{"formula": "Cu5Ga", "sg": "Cmmm", "xc": "vdW-DF2", "volume [Å³/atom]": 13.8}
{"formula": "triclinic Sn4S6TeSe", "sg": "P1", "xc": "rVV10", "volume [Å³/atom]": 26.1}
{"formula": "tetragonal ordered Sr0.75Ca0.25Br2", "sg": "I4/mmm", "xc": "r2SCAN meta-GGA", "volume [Å³/atom]": 32.9}
{"formula": "TiNbMoCo", "sg": "F-43m", "xc": "AM05", "volume [Å³/atom]": 14.5}
{"formula": "tetragonal Ti3Pd", "sg": "I4/mmm", "xc": "TPSS", "volume [Å³/atom]": 16.0}
{"formula": "rhombohedral ReB3", "sg": "R-3m", "xc": "HSE06 hybrid DFT", "volume [Å³/atom]": 9.0}
{"formula": "cubic K3TaTe4", "sg": "I-43m", "xc": "DFT-LDA", "volume [Å³/atom]": 34.8}
{"formula": "Pd3Se2", "sg": "R32", "xc": "r2SCAN+SOC", "volume [Å³/atom]": 18.9}
{"formula": "tetragonal Sr4Cl3FAt4", "sg": "I-42m", "xc": "r2SCAN+rVV10+SOC", "volume [Å³/atom]": 31.6}
{"formula": "hexagonal LuTlSSe", "sg": "P-6m2", "xc": "DFT-LDA", "volume [Å³/atom]": 24.3}
{"formula": "SrO", "sg": "P63/mmc", "case": "started as P63/mmc", "xc": "rigid-ion Morse (force field)", "volume [Å³/atom]": 21.0, "expt.": "SrO (Fm-3m): volume = 17.19 Å³/atom (298 K, diffraction)"}
{"formula": "orthorhombic PdCdAu2", "sg": "F222", "xc": "HSE06 hybrid DFT", "volume [Å³/atom]": 17.3}
{"formula": "rhombohedral LaGaO3", "sg": "R-3c", "xc": "DFT (PBEsol)", "volume [Å³/atom]": 11.7, "expt.": "volume = 11.91 Å³/atom (diffraction)"}
{"formula": "monoclinic Ag2MgGeSe2Te2", "sg": "C2", "xc": "HSE06 hybrid DFT", "volume [Å³/atom]": 29.0}
{"formula": "elpasolite K2NaCuF6", "xc": "HISS", "volume [Å³/atom]": 13.9}
{"formula": "cubic Mg2AlNbO6", "sg": "Fm-3m", "xc": "HSE06 hybrid DFT", "volume [Å³/atom]": 10.7}